PBEsol gives the (111) facet of cubic Cs2SeBr6 (cesium hexabromoselenate) (space group Fm-3m) (6.2 Å thick film) a conduction band minimum below the vacuum level of 4.07 eV. r2SCAN predicts that a pyrite-type iridium oxide(110) slab (5.2 Å thick film) (remark: doubtful: the cells may differ in a second way, such as a distortion that only some of them made, so their differences needn't come from the stated change) has a workfunction of 5.58 eV. SCAN predicts that orthorhombic VPd3Ni2Si3 (space group Amm2) (remark: doubtful: it includes the strain energy of another functional's geometry) has a ΔEf of -0.50 eV atom⁻¹. PW91 predicts that the neutral Mn vacancy in galaxite (manganese aluminate) (56 atoms per supercell, pure elements as reference) (remark: doubtful: it includes the strain energy of another functional's geometry) has a formation energy E_f of 3.90 eV. optB88-vdW gives a neutral B interstitial in δ-AuSn (space group P63/mmc) (32-atom cell, Au-rich) (remark: doubtful: it includes the strain energy of another functional's geometry) a formation energy E_f of 2.84 eV. PBEsol predicts that rhombohedral MgZnGe2O6 (space group R3) has a calculated widest DOS gap near the Fermi level EF of 2.952 eV and a calculated HOMO-LUMO gap of 2.952 eV. LAK predicts that orthorhombic HfTa2Ge6 (space group C222) has a DOS near EF (about ±0.4 eV) of 0.255 states/eV per atom. PBEsol gives A15 Nb3Pb (remark: doubtful) a DOS near EF (about ±0.4 eV) of 1.063 states/eV per atom. PET-MAD-S 1.6 (machine-learned potential) gives rhombohedral Rb2In2Br3F3 (space group R3m) a ΔEf of -2.08 eV atom⁻¹. PBE predicts that trigonal MgHgZnTe3 (space group P3m1) has an electron effective mass m* of 0.07 m₀. PBE predicts that tetragonal TiNi (nitinol) (space group P4/mmm) has a density of 6.503 g/cm^3, a mean nearest-neighbour (NN) spacing of 2.606 Å, a mean bond length at the Ti site for 12-fold coordination of 2.733 Å and a mean bond length at the Ni site for 12-fold coordination of 2.733 Å. Measurements on TiNi (phase not stated) find a density of 6.45 g/cm³ (55-Nitinol, near-equiatomic). PBE gives rhombohedral Na3CuO2 (space group R-3c) a length of lattice vector a of 6.796 Å, a unit-cell parameter c of 13.71 Å, a density of 2.990 g/cm^3, a mean nearest-neighbour (NN) spacing of 2.100 Å and a mean bond length at the Cu site for 2-fold coordination of 1.808 Å. LDA predicts that the neutral In vacancy (next to 3 As and 1 Sb) in orthorhombic In2GaAsSb2 (space group Pmn2_1) (24 atoms per supercell, pure elements as reference) (remark: doubtful: it includes the strain energy of another functional's geometry) has a formation energy E_f of 3.10 eV. r2SCAN gives orthorhombic Al4As3Sb (space group Pmm2) an electron effective mass m* of 0.25 m₀. PET-OMAD-S+D3(BJ) (machine-learned potential) predicts that monoclinic Y4ScInN6 (space group Cm) has a V/N of 13.2 Å^3/atom. PBE predicts that the (010) surface of Ga2GeSiO7 (space group Cm) (12.2 Å film) has an IP of 7.21 eV. LDA gives substitutional Re on the W site in a sheet of WTe2 (tungsten ditelluride) (site fraction 1/12) a workfunction of 3.83 eV. r2SCAN gives the (100) facet of tetragonal PaSb2 (protactinium diantimonide) (space group P4/nmm) (4.3 Å thick film) a workfunction of 4.94 eV. RPBE gives a trigonal MgZn3S4(11-20) slab (space group P3m1) (7.7 Å thick film) a conduction band minimum below the vacuum level of 2.86 eV. PBE0 gives cubic In4SbP3 (space group P-43m) a calculated band-gap energy of 1.43 eV. r2SCAN+rVV10 gives a monoclinic Ni2GeSi(100) slab (space group P2_1) (14.0 Å thick film) a workfunction of 4.74 eV. PBE predicts that the (010) facet of orthorhombic SrCl2 (strontium chloride) (space group Pnnm) (16.6 Å thick film) has a conduction band minimum below the vacuum level of 2.43 eV. PBE0@PBE gives a freestanding sheet of monoclinic Ge2SSe (space group P2_1/m) (1 ML) a conduction band minimum below the vacuum level of 2.81 eV. PBEsol predicts that a trigonal In2AsSb(11-20) slab (space group P3m1) (8.9 Å thick film) has a calculated lowest direct band-gap energy E_dir of 0.991 eV. When InAs0.50Sb0.50 (alloy, zinc blende, F-43m) is measured, the band gap is 0.11 eV (film, 5 K, magneto-infrared transmission). LDA gives the neutral Zr vacancy in C49 zirconium disilicide (silicon-rich, 54 atoms/cell) (remark: doubtful: it includes the strain energy of another functional's geometry) a formation energy E_f of 1.91 eV. PBEsol predicts that the neutral Zn vacancy in trigonal Mg2ZnO3 (space group P-3m1) (24 atoms per supercell, pure elements as reference) has a formation energy E_f of 5.47 eV. r2SCAN+D3(BJ) gives a sheet of InGa5Te6 (space group Cm) (2 layers) a calculated band-gap energy of 1.59 eV. WC gives a neutral P antisite on the In site (next to 4 P) in tetragonal In2PSb (space group P-4m2) (32 atoms per supercell, pure elements as reference) (remark: doubtful: it includes the strain energy of another functional's geometry) a formation energy E_f of 1.90 eV. TPSS gives substitutional Ta on the Ti site in δ-titanium nitride (site fraction 1/16) (remark: doubtful: it includes the strain energy of another functional's geometry) an energy of substitution of 1.66 eV. r2SCAN+D3(BJ) gives a rhombohedral InGaNAs(11-20) slab (space group R3m) (7.4 Å thick film) a calculated lowest direct band-gap energy E_dir of 0.486 eV. PBEsol gives a tetragonal ScHfCu2(110) slab (space group P4/mmm) (4.5 Å thick film) a DOS near EF (about ±0.2 eV) of 1.294 states/eV per atom. PBEsol gives an orthorhombic TaW(110) slab (space group Cmme) (7.9 Å thick film) a workfunction of 4.12 eV.